- Pd2CuZn5 [I4/mmm, #139]: vdW-DF-cx atomic volume 13.4 Å³/atom
- Cd2SeTe [I-42d, #122], at 1.5 GPa: DFT (PBEsol) lowest ω_opt(Γ) (< 0 if imaginary) 32.33 cm^-1
- CuAgZnGeS4 [I-4, #82], +3.38% shear strain between [110] and [001]: HISS calculated band gap 2.25 eV
- CuPtAg4 [C2/m, #12]: EAM (force field) (remark: without LO-TO splitting) ω_max(Γ) 204 cm^-1
- ErPdSb [F-43m, #216]: vdW-DF-cx+U atomic volume 22.8 Å³/atom
- LiYSe2 [P-3m1, #164]: BLYP calculated min. direct gap 2.388 eV
- Sc2PBi [P63/mmc, #194], +1% biaxial strain in the (11-20) plane: HISS electronic DOS in a window of about ±0.2 eV centered on the Fermi energy 0.196 states/eV per atom, ΔE vs. the undeformed cell 2.291 meV/atom, direction-averaged in-plane stress σip (positive for tension) 1.599 GPa
- Ti2AlN MAX phase, -0.5% biaxial strain in the (0001) plane: DFT (PBEsol) lowest ω_opt(Γ) (< 0 if imaginary) 106.0 cm^-1
- CeAu2Al [Fm-3m, #225], on the lattice of CeAu2In: DFT (LDA) (remark: doubtful: the average over energy may be far from the value at the Fermi level itself, and can even change the other way) electronic DOS in a window of about ±0.2 eV centered on the Fermi energy 1.788 states/eV per atom
- Na2ScO6I [R-3, #148]: SOGGA heat of formation -1.76 eV/atom
- K2GeH6 [P-3m1, #164]: DD-RSH-CAM calculated band gap 2.93 eV
- AgCuF6 [R-3, #148], +2.4% biaxial strain in the (11-20) plane, other dimensions held: HISS lowest ω_opt(Γ) (< 0 if imaginary) 101.4 cm^-1
- Mg2ScNbO6 [R3, #146]: HSE06+BSE binding energy Eb of the lowest-energy direct exciton 1.070 eV, energy of the first bright exciton 4.445 eV, n at 589 nm including e–h interaction 2.184
- BaSr3Cl4I4 [I4mm, #107]: hybrid DFT (HSE06) calculated band gap 3.90 eV
- Ta5Bi [Cmmm, #65]: DFT (r2SCAN) calculated band gap 0.00 eV
- Ga3P2Sb [P-4m2], on the lattice of Al3P2Sb: DFT (r2SCAN) calculated min. direct gap 0.745 eV; vs expt.: Ga3P2Sb (alloy, F-43m): band gap = 1.65 eV (film)
- LaGa2Sb [P4/mmm, #123]: vdW-DF-C09 (remark: doubtful) ⟨vF⟩ 5.885 10⁵ m/s
- Zn3InO4 [I-42m, #121]: SevenNet-0 (machine-learned potential) lowest ω_opt(Γ) (< 0 if imaginary) 83.11 cm^-1
- TiTaMo2O6 [R3, #146], on the lattice of TiVMo2O6: DFT (LDA) electronic DOS in a window of about ±0.2 eV centered on the Fermi energy 0.688 states/eV per atom
- Li2MgZnH6 [R3], at 12 GPa: DFT (r2SCAN) (remark: doubtful: two programs disagree under PBEsol) birefringence n∥ − n⊥ relative to the optic axis 0.027
- InGa3As4 [Amm2, #38]: PET-OMAD-S+D3(BJ) (machine-learned potential) lattice thermal conductivity at 300 K, averaged over x, y and z 15.01 W m-1 K-1, isotropic average of the lattice thermal conductivity tensor at 300 K in the absence of isotopic disorder 15.12 W m-1 K-1
- Ba2AuAs [R3m, #160]: PBEsol+SOC (remark: doubtful: it includes the strain energy of another functional's geometry) heat of formation -0.81 eV/atom
- InGa2Al3Sb6 [P3m1, #156], -2% biaxial strain in the (11-20) plane: DFT (PBEsol) (remark: doubtful: the gap is so narrow that the bands may be crossed or inverted) calculated min. direct gap 0.035 eV
- HgZn3Te2S2 [Cm, #8]: WC energy relative to the composition-weighted average of HgZn3S4 and HgZn3Te4 in their Cm forms 70.32 meV/atom
- Cs2GeF4Br2 [I4/mmm, #139]: HSE12s K0 12 GPa
- ScCu2O4 [I41/a, #88]: vdW-DF2 (remark: doubtful: it includes the strain energy of another functional's geometry) heat of formation -1.76 eV/atom
- NbVMo4 [Cmmm, #65]: hybrid DFT (HSE06) electronic DOS in a window of about ±0.2 eV centered on the Fermi energy 0.363 states/eV per atom
- Sb2O2Se [I4/mmm, #139]: BEEF-vdW C11 152.8 GPa, C12 74.93 GPa, C13 36.47 GPa, C33 111.1 GPa, C44 -381.9 GPa
- SnSi4 [I-4m2, #119], on the lattice of GeSi4: PET-OMat-S (machine-learned potential) lowest ω_opt(Γ) (< 0 if imaginary) 52.64 cm^-1
- Ru4Al3Ge [P4/mmm, #123]: DFT (PBEsol) K0 225 GPa
- ScPtCoIn [F-43m]: DFT (PBEsol) calculated band gap 0.00 eV
- MoPbO2 [C2/m]: rVV10 density ρ 8.500 g cm⁻³, average nearest-neighbor distance 2.243 Å, lattice constant a 5.467 Å, length of lattice vector b 3.351 Å, unit cell dimension c 7.328 Å, lattice parameter β (conventional cell) 102.7 degrees